| Compound | Space group | Case | Method | Remark | Result | experimental value |
|---|---|---|---|---|---|---|
| ScGaCl₆ | R3 | - | PET-OMat-S+D3(BJ) (machine-learned potential) | - | shear modulus (VRH average) 8.74 GPa; polycrystalline Young's modulus (Hill) 22.39 GPa; elastic stiffness c11 46.81 GPa; elastic stiffness c12 18.80 GPa; elastic stiffness c13 4.07 GPa; elastic stiffness c33 22.05 GPa | - |
| WNbAl10 | P312 | - | PET-OMat-S (machine-learned potential) | - | shear modulus (VRH average) 90.93 GPa; polycrystalline Young's modulus (Hill) 213.8 GPa; elastic stiffness c11 211.8 GPa; elastic stiffness c12 45.62 GPa; elastic stiffness c13 60.78 GPa; elastic stiffness c33 232.6 GPa | - |
| Ca₂NH (calcium nitride hydride) | P3̄m1 | at the lattice parameters of Ca₂NF | GGA-PBE | - | shear modulus (VRH average) 25.24 GPa; polycrystalline Young's modulus (Hill) 65.02 GPa; elastic stiffness c11 132.9 GPa; elastic stiffness c12 43.12 GPa; elastic stiffness c13 2.76 GPa | - |
| VLi₂SbO₆ | P4/m | - | PET-OMat-S (machine-learned potential) | - | shear modulus (VRH average) 98.73 GPa; polycrystalline Young's modulus (Hill) 243.5 GPa; elastic stiffness c11 246.9 GPa; elastic stiffness c12 118.4 GPa; elastic stiffness c13 61.94 GPa; elastic stiffness c33 400.2 GPa | - |
| Mg (magnesium metal) | Im3̄m | - | MEAM (force field) | - | shear modulus (VRH average) 18.68 GPa; polycrystalline Young's modulus (Hill) 48.06 GPa; ΔE relative to R3̄m 25.75 meV/atom; Poisson's ratio (Voigt–Reuss–Hill average) 0.286 | Mg (P63/mmc): Poisson's ratio 0.29 (polycrystal, 295 K); Mg (hcp, P63/mmc): shear modulus 16.5 GPa; Mg (hexagonal, P63/mmc): Young's modulus 45 GPa |
| spinel tin(IV) nitride | Fd3̄m | - | PET-MAD-S 1.6+D3(BJ) (machine-learned potential) | - | shear modulus (VRH average) 103.8 GPa; polycrystalline Young's modulus (Hill) 263.8 GPa; elastic stiffness c11 281.7 GPa; elastic stiffness c12 146.3 GPa; elastic stiffness c44 138.3 GPa; Poisson's ratio (Voigt–Reuss–Hill average) 0.270 | shear modulus 64 GPa (γ, spinel, nanoindentation) |
| ReWS₆ | P4/mmm | - | PET-MAD-S 1.6 (machine-learned potential) | - | shear modulus (VRH average) 38.96 GPa; polycrystalline Young's modulus (Hill) 106.6 GPa; elastic stiffness c11 290.8 GPa; elastic stiffness c12 62.20 GPa; elastic stiffness c13 54.64 GPa; elastic stiffness c33 291.1 GPa | - |
| TiSiO₄ (titanium orthosilicate) | F4̄3m | - | GGA-PBEsol | - | shear modulus (VRH average) 25.66 GPa; polycrystalline Young's modulus (Hill) 71.70 GPa; elastic stiffness c11 138.6 GPa; elastic stiffness c12 104.6 GPa; elastic stiffness c44 33.87 GPa | - |
| Ga₅SbSe₄Te₅ | Cm | - | MACE-MPA-0 (machine-learned potential) | doubtful: it relaxed to a cell whose proportions differ from the given one's by over 8% | shear modulus (VRH average) 8.52 GPa; polycrystalline Young's modulus (Hill) 22.06 GPa | - |
| Si₃C₅ | P4̄3m | - | LDA | - | shear modulus (VRH average) 235.8 GPa; polycrystalline Young's modulus (Hill) 542.9 GPa; elastic stiffness c11 492.1 GPa; elastic stiffness c12 143.2 GPa; elastic stiffness c44 288.5 GPa | - |
| Mg₂GeSiO₆ | R3 | - | MACE-MPA-0 (machine-learned potential) | - | shear modulus (VRH average) 105.6 GPa; polycrystalline Young's modulus (Hill) 263.9 GPa; elastic stiffness c11 372.1 GPa; elastic stiffness c12 131.6 GPa; elastic stiffness c13 70.50 GPa; elastic stiffness c33 309.7 GPa | - |
| rock-salt InN | Fm-3m | - | GGA-PBEsol | - | shear modulus (VRH average) 104.8 GPa; polycrystalline Young's modulus (Hill) 263.2 GPa; elastic stiffness c11 287.9 GPa; elastic stiffness c12 124.9 GPa; elastic stiffness c44 124.1 GPa; Poisson's ratio (Voigt–Reuss–Hill average) 0.255 | - |
| CoY₂BaO₅ | Immm | - | SevenNet-0 (machine-learned potential) | - | shear modulus (VRH average) 55.28 GPa; polycrystalline Young's modulus (Hill) 142.7 GPa; Poisson's ratio (Voigt–Reuss–Hill average) 0.291; vL (polycrystal) 5.635 km/s; speed of sound (shear waves, polycrystal) 3.062 km/s; Debye temperature from elastic constants 419.9 K | - |
| TiZrHf₂N₄ | P2/m | - | PET-OMat-S (machine-learned potential) | - | shear modulus (VRH average) 138.2 GPa; polycrystalline Young's modulus (Hill) 348.8 GPa; Poisson's ratio (Voigt–Reuss–Hill average) 0.262; vL (polycrystal) 6.516 km/s; speed of sound (shear waves, polycrystal) 3.700 km/s; Debye temperature from elastic constants 544.9 K | - |
| K6Cl5Br | Cmmm | - | PET-OMAD-S (machine-learned potential) | - | shear modulus (VRH average) 10.69 GPa; polycrystalline Young's modulus (Hill) 27.33 GPa | - |
| ZnSr₂TeO₆ | C2/m | - | SevenNet-0+D3(BJ) (machine-learned potential) | - | shear modulus (VRH average) 36.07 GPa; polycrystalline Young's modulus (Hill) 98.50 GPa; Poisson's ratio (Voigt–Reuss–Hill average) 0.365; vL (polycrystal) 5.296 km/s; speed of sound (shear waves, polycrystal) 2.441 km/s; Debye temperature from elastic constants 350.6 K | - |
| ZrVCSi | R3m | - | PET-OMat-S (machine-learned potential) | - | shear modulus (VRH average) 47.79 GPa; polycrystalline Young's modulus (Hill) 129.8 GPa; elastic stiffness c11 230.2 GPa; elastic stiffness c12 102.6 GPa; elastic stiffness c13 112.7 GPa; elastic stiffness c33 256.1 GPa | - |
| TiWSi₂ | Pm | - | PET-MAD-S 1.6 (machine-learned potential) | doubtful: it relaxed to a cell whose proportions differ from the given one's by over 8% | shear modulus (VRH average) 87.57 GPa; polycrystalline Young's modulus (Hill) 226.3 GPa; Poisson's ratio (Voigt–Reuss–Hill average) 0.292; vL (polycrystal) 5.976 km/s; speed of sound (shear waves, polycrystal) 3.239 km/s; Debye temperature from elastic constants 443.1 K | - |
| NbAs | P63/mmc | - | PET-OMAD-S (machine-learned potential) | - | shear modulus (VRH average) 88.50 GPa; polycrystalline Young's modulus (Hill) 222.3 GPa; elastic stiffness c11 198.2 GPa; elastic stiffness c12 90.04 GPa; elastic stiffness c13 135.7 GPa; elastic stiffness c33 321.7 GPa | - |
| ordered Sc₀.₅In₀.₅N | P4/mmm | - | MACE-MPA-0 (machine-learned potential) | - | shear modulus (VRH average) 115.4 GPa; polycrystalline Young's modulus (Hill) 285.4 GPa; elastic stiffness c11 362.9 GPa; elastic stiffness c12 75.87 GPa; elastic stiffness c13 110.8 GPa; elastic stiffness c33 306.9 GPa | - |
| Au₂Ni₅ | C2/m | - | MACE-MPA-0 (machine-learned potential) | - | shear modulus (VRH average) 58.41 GPa; polycrystalline Young's modulus (Hill) 156.7 GPa | - |
| GaIn₃AsSb₃ | Pmm2 | - | PET-MAD-S 1.6 (machine-learned potential) | - | shear modulus (VRH average) 23.98 GPa; polycrystalline Young's modulus (Hill) 61.43 GPa; Poisson's ratio (Voigt–Reuss–Hill average) 0.281; empirically estimated Vickers hardness 3.621 GPa; vL (polycrystal) 3.751 km/s; speed of sound (shear waves, polycrystal) 2.071 km/s | - |
| Pb₃GeSe₄ | Pm3̄m | at the lattice parameters of Ba₃GeSe₄ | GGA-PBEsol | - | shear modulus (VRH average) 20.18 GPa; polycrystalline Young's modulus (Hill) 45.87 GPa; elastic stiffness c11 51.19 GPa; elastic stiffness c12 5.95 GPa; elastic stiffness c44 18.70 GPa | - |
| ordered Na₀.₅Li₀.₅S | P6₃/mmc | - | GGA-PBEsol | - | shear modulus (VRH average) 6.65 GPa; polycrystalline Young's modulus (Hill) 18.67 GPa; elastic stiffness c11 50.38 GPa; elastic stiffness c12 42.93 GPa; elastic stiffness c13 5.86 GPa | - |
| ordered Cd₀.₅Zn₀.₅Te | P3m1 | - | r²SCAN+D3(BJ) | - | shear modulus (VRH average) 18.24 GPa; polycrystalline Young's modulus (Hill) 48.32 GPa; elastic stiffness c11 69.62 GPa; elastic stiffness c12 34.73 GPa; elastic stiffness c13 28.56 GPa | - |
| Ga6PN5 | P31m | - | PET-OMAD-S (machine-learned potential) | - | shear modulus (VRH average) 89.61 GPa; polycrystalline Young's modulus (Hill) 225.5 GPa; elastic stiffness c11 288.3 GPa; elastic stiffness c12 103.9 GPa; elastic stiffness c13 72.35 GPa; elastic stiffness c33 325.6 GPa | - |
| WSi₃O₈ | Pmm2 | - | MACE-MPA-0 (machine-learned potential) | - | shear modulus (VRH average) 144.1 GPa; polycrystalline Young's modulus (Hill) 363.3 GPa | - |
| ordered Ta₀.₅Nb₀.₅Co₂ | F4̄3m | - | MACE-MPA-0 (machine-learned potential) | - | shear modulus (VRH average) 77.16 GPa; polycrystalline Young's modulus (Hill) 209.1 GPa; elastic stiffness c11 331.0 GPa; elastic stiffness c12 195.2 GPa; elastic stiffness c44 84.03 GPa | - |
| In2Ga3N5 | R3m | - | GGA-PBEsol | - | shear modulus (VRH average) 73.50 GPa; polycrystalline Young's modulus (Hill) 191.2 GPa; elastic stiffness c11 274.8 GPa; elastic stiffness c12 102.5 GPa; elastic stiffness c13 87.45 GPa | - |
| CsCl-type SiRu | Pm-3m | - | GGA-PBE | - | shear modulus (VRH average) 107.6 GPa; polycrystalline Young's modulus (Hill) 283.1 GPa; elastic stiffness c11 503.0 GPa; elastic stiffness c12 130.7 GPa; elastic stiffness c44 73.34 GPa; Poisson's ratio (Voigt–Reuss–Hill average) 0.315 | - |
| TiGeC₂ | P3m1 | - | SevenNet-l3i5 (machine-learned potential) | - | shear modulus (VRH average) 58.37 GPa; polycrystalline Young's modulus (Hill) 157.5 GPa; elastic stiffness c11 285.4 GPa; elastic stiffness c12 121.7 GPa; elastic stiffness c13 130.2 GPa; elastic stiffness c33 237.6 GPa | - |
| HfC (hafnium monocarbide) | P6₃/mmc | - | MACE-MPA-0 (machine-learned potential) | - | shear modulus (VRH average) 74.56 GPa; polycrystalline Young's modulus (Hill) 199.8 GPa; ΔE relative to the B1 phase 330.8 meV/atom | HfC (Fm-3m): shear modulus 179 GPa (ceramic, 298 K, self-bonded sintered compact); HfC (rock salt, Fm-3m): Young's modulus 424 GPa |